Computed values

Within AFQMC on the volume (with the RPA's size correction), pseudobrookite-type TiSc2O5 is found to have an AFQMC equilibrium volume of 12.43 Å^3/atom, a relative AFQMC correction to the equilibrium volume of -0.5 % and a B_AFQMC of 168.7 GPa. Mg2TeO5 (Cmcm) was studied in AFQMC on the volume (with the RPA's size correction), where its AFQMC equilibrium volume equals 12.17 Å^3/atom, its relative AFQMC correction to the equilibrium volume equals -0.1 % and its B_AFQMC equals 132 GPa. ordered Mg0.25Zn0.75S (P-43m) was studied in AFQMC on the volume (with the RPA's size correction), where its AFQMC equilibrium volume equals 20.48 Å^3/atom, its relative AFQMC correction to the equilibrium volume equals 1.8 % and its B_AFQMC equals 64 GPa. In experiments on Li2O (Fm-3m), the volume is 8.23 Å³/atom (diffraction) and the bulk modulus is 89 GPa (room temperature or extrapolated to static limit). Within AFQMC on the volume (with the RPA's size correction), alpha-Li2O is found to have an AFQMC equilibrium volume of 8.06 Å^3/atom, a relative AFQMC correction to the equilibrium volume of 1.1 % and a B_AFQMC of 88 GPa. YAgHg2F8 (yttrium silver mercury fluoride) (I422) was studied in AFQMC on the volume (with the RPA's size correction), where its AFQMC equilibrium volume equals 14.20 Å^3/atom and its relative AFQMC correction to the equilibrium volume equals -1.0 %. Within AFQMC on the volume (with the RPA's size correction), MgBF5 (C2/c) is found to have an AFQMC equilibrium volume of 11.66 Å^3/atom and a relative AFQMC correction to the equilibrium volume of 3.7 %. Within AFQMC on the volume (with the RPA's size correction), AgPF6 (Fm-3m) is found to have an AFQMC equilibrium volume of 16.89 Å^3/atom and a relative AFQMC correction to the equilibrium volume of 0.1 %. Within AFQMC on the volume (with the RPA's size correction), Al2ZnGeN4 (Pmn21) is found to have an AFQMC equilibrium volume of 10.98 Å^3/atom, a relative AFQMC correction to the equilibrium volume of 1.0 % and a B_AFQMC of 206.4 GPa. As measured, Mg2GeO4 (Fd-3m) has a volume of 10.01 Å³/atom (diffraction) and a bulk modulus of 179 GPa (spinel, single crystal, 298 K, adiabatic). Within AFQMC on the volume (with the RPA's size correction and r²SCAN's curve), spinel Mg2GeO4 is found to have an AFQMC equilibrium volume of 10.04 Å^3/atom and a B_AFQMC of 180 GPa. Ba4BiAsO (I4mm) was studied in AFQMC on the volume (with the RPA's size correction), where its AFQMC equilibrium volume equals 35.08 Å^3/atom, its relative AFQMC correction to the equilibrium volume equals 0.0 % and its B_AFQMC equals 38 GPa. In experiments on ZnCN2 (I-42d), the volume is 13.16 Å³/atom (293 K, diffraction). Within AFQMC on the volume (with the RPA's size correction), ZnCN2 (I-42d) is found to have an AFQMC equilibrium volume of 13.16 Å^3/atom, a relative AFQMC correction to the equilibrium volume of 0.8 % and a B_AFQMC of 58 GPa. Within AFQMC on the volume (with the RPA's size correction), Si2BP (P2221) is found to have an AFQMC equilibrium volume of 15.50 Å^3/atom, a relative AFQMC correction to the equilibrium volume of 0.3 % and a B_AFQMC of 128.6 GPa. CuZn2GaTe4 (copper zinc gallium telluride) (I-42m) was studied in AFQMC on the volume (with the RPA's size correction), where its AFQMC equilibrium volume equals 27.70 Å^3/atom, its relative AFQMC correction to the equilibrium volume equals -0.8 % and its B_AFQMC equals 54 GPa.